Computed values

crystal & symmetry & case & theory & remark & result & lab value \\
\hline
ordered GeTe0.5Se0.5 & - & free-standing 2D crystal & DFT-PBE & - & computed energy gap 0.97 eV & - \\
trigonal Al2CS & P3m1 & Ga incorporated on the Al sublattice (Ga_Al) (4-fold site), 1/18 substitution & PET-OMat-S+D3(BJ) (machine-learned potential) & - & substitution energy E_sub 0.80 eV & - \\
orthorhombic TiCrO4 (titanium chromium oxide) & Cmmm & (010) surface, d_slab = 9.7 Å & WC & - & average DOS within approximately ±0.2 eV of the Fermi level 0.304 states/eV per atom; spin polarization near the Fermi level 100 %; maximum site-projected spin moment 2.484 μB & - \\
monoclinic HfZr5N6 (hafnium zirconium nitride) & C2/m & (010) surface, d_slab = 14.5 Å & DFT (r2SCAN) & doubtful: it includes the strain energy of another functional's geometry & surface formation energy 2.76 J m⁻² & - \\
rhombohedral ordered Ge0.25Si0.75 & R3m & neutral Si-on-Ge antisite (Si_Ge), calculated in a cell of 28 atoms & HSEsol & - & computed largest gap near EF 1.153 eV; computed HOMO-LUMO energy gap ΔEHL 1.153 eV & - \\
rhombohedral V2CO & R-3m & (11-20) surface, d_slab = 4.4 Å & DFT-PBE & - & computed energy gap 0.00 eV & - \\
Bi4Sb2Te9 & - & neutral Bi-on-Sb antisite (Bi_Sb) in a sheet, calculated in a cell of 30 atoms & DFT-PBEsol & - & ionization potential 5.19 eV & - \\
monoclinic TaVO5 (tantalum vanadium oxide) & P2_1/m & (010) surface, d_slab = 9.3 Å & rSCAN & - & EA 5.31 eV & - \\
tetragonal intermetallic InBi & P4/nmm & (100) surface, d_slab = 9.7 Å & DFT-PBEsol & - & average nearest-neighbor distance 3.097 angstrom; slab thickness between the outermost nuclei 7.186 angstrom; shortest interatomic distance 3.092 angstrom & - \\
orthorhombic ordered Zr0.25Ti0.75O2 & Cmmm & - & DFT (r2SCAN) & - & formation energy -3.39 eV atom⁻¹ & - \\
rhombohedral MgZn5O6 (magnesium zinc oxide) & R3 & Mn incorporated on the Zn sublattice (Mn_Zn) (site 2 of 3), 1/10 substitution & hybrid DFT (HSE06) & doubtful & computed largest gap near EF 1.951 eV & - \\
α-Si3N4 & P31c & S substituting for N (site 4 of 4), 1 in 16 & PBE+D3 & doubtful: it includes the strain energy of another functional's geometry & substitution energy E_sub 4.55 eV & - \\
orthorhombic TaNbW2S8 (tantalum niobium tungsten sulfide) & Pmm2 & Bi incorporated on the W sublattice (Bi_W) (site 2 of 2), 1/4 substitution & PBE+D3(BJ) & - & average DOS within approximately ±0.4 eV of the Fermi level 0.365 states/eV per atom & - \\
monoclinic Al4GaP4As & Cm & (010) surface, d_slab = 3.9 Å & DFT (LDA) & doubtful: it includes the strain energy of another functional's geometry & surface formation energy 0.83 J m⁻² & - \\
trigonal MoW3S7Se & P3m1 & neutral Se-site vacancy (V_Se), calculated in a cell of 48 atoms & GFN1-xTB (tight binding) & - & computed largest gap near EF 0.228 eV; computed HOMO-LUMO energy gap ΔEHL 0.228 eV & - \\
α-MgH2 & P4_2/mnm & (100) surface, d_slab = 9.0 Å & r2SCAN+D3(BJ) & doubtful: it includes the strain energy of another functional's geometry & surface formation energy 0.78 J m⁻² & - \\
Co3Ga & P63/mmc & Al substituting for Ga, 1 in 6 & DFT-PBEsol & - & substitution energy E_sub -0.38 eV & - \\
stishovite (SiO2) & P42/mnm & (100) surface, 12.6 Å film & DFT-PBEsol & - & surface formation energy 1.29 J m⁻² & SiO2 (amorphous): mean surface energy 0.26 J/m² (296 K, total surface energy (enthalpy), heat of solution) \\
hexagonal NbSiC2 & P6_3mc & - & DFT (LDA) & - & minimum optical phonon frequency ω_min at the Γ point (imaginary modes negative) 66.97 cm-1 & - \\
trigonal HfSSe & P3m1 & free-standing 2D crystal, 4 monolayers & PBE0@PBE & doubtful & EA 4.43 eV & - \\
fcc La & Fm-3m & (001) surface, d_slab = 20.6 Å & DFT (r2SCAN) & - & average nearest-neighbor distance 3.647 angstrom; slab thickness between the outermost nuclei 18.07 angstrom; shortest interatomic distance 3.602 angstrom & - \\
monoclinic Al3GaPSb3 & Cm & (010) surface, d_slab = 10.6 Å & DFT-PBEsol & - & EA 4.44 eV & - \\
monoclinic ordered Sn0.1Ge0.9 & Cm & Si incorporated on the Ge sublattice (Si_Ge) (site 8 of 9), 1/27 substitution & GFN1-xTB (tight binding) & - & average DOS within approximately ±0.4 eV of the Fermi level 0.080 states/eV per atom & - \\
monoclinic ordered GeS0.5Te0.5 & Cm & (010) surface, d_slab = 6.0 Å & HSE06@PBE & - & computed Eg^dir 1.075 eV & - \\
monoclinic intermetallic Li3Mg2 & C2/m & (100) surface, d_slab = 14.4 Å & DFT-PBE & - & workfunction 3.64 eV & - \\
trigonal B2NP & P3m1 & - & revPBE & - & computed energy gap 0.39 eV & - \\
monoclinic WSSe & Pm & Cl incorporated on the S sublattice (Cl_S) (site 4 of 4), with 12.5% chlorine & r2SCAN+rVV10 & - & computed largest gap near EF 0.622 eV; computed HOMO-LUMO energy gap ΔEHL 0.000 eV & WSSe (P3m1): optical gap 1.9 eV (film, 1 layer, 0 K, photoluminescence) \\
monoclinic intermetallic FeCoNi & P2/m & (001) surface, d_slab = 6.1 Å & DFT-PBE & - & average nearest-neighbor distance 2.473 angstrom; slab thickness between the outermost nuclei 4.031 angstrom; shortest interatomic distance 2.467 angstrom & - \\
monoclinic Li2ZrO3 & C2/c & (010) surface, 9.1 Å film & BLYP & - & computed Eg^dir 3.112 eV & bulk Li2ZrO3 (C2/c): smallest direct gap 5.5 eV (powder, UV-vis diffuse reflectance) \\
triclinic ordered GaTe0.75S0.25 & P1 & Zn incorporated on the Ga sublattice (Zn_Ga) (site 4 of 4), 1/16 substitution & DFT (LDA) & doubtful: it includes the strain energy of another functional's geometry & substitution energy E_sub 0.52 eV & - \\
monoclinic Sb2AsPO10 & C2 & Bi incorporated on the Sb sublattice (Bi_Sb), 1/4 substitution & DFT-PBE & - & lattice parameter a 6.959 angstrom; unit-cell parameter b 8.530 angstrom; lattice parameter c 7.266 angstrom; mean dopant–neighbour distance over the 6 closest atoms 2.137 angstrom; change in cell volume per atom 2.771 % & - \\
orthorhombic intermetallic CoNi2Cu & Pmm2 & (110) surface, d_slab = 8.0 Å & WC & - & average DOS within approximately ±0.2 eV of the Fermi level 1.204 states/eV per atom; spin polarization near the Fermi level -73.41 %; maximum site-projected spin moment 1.757 μB & - \\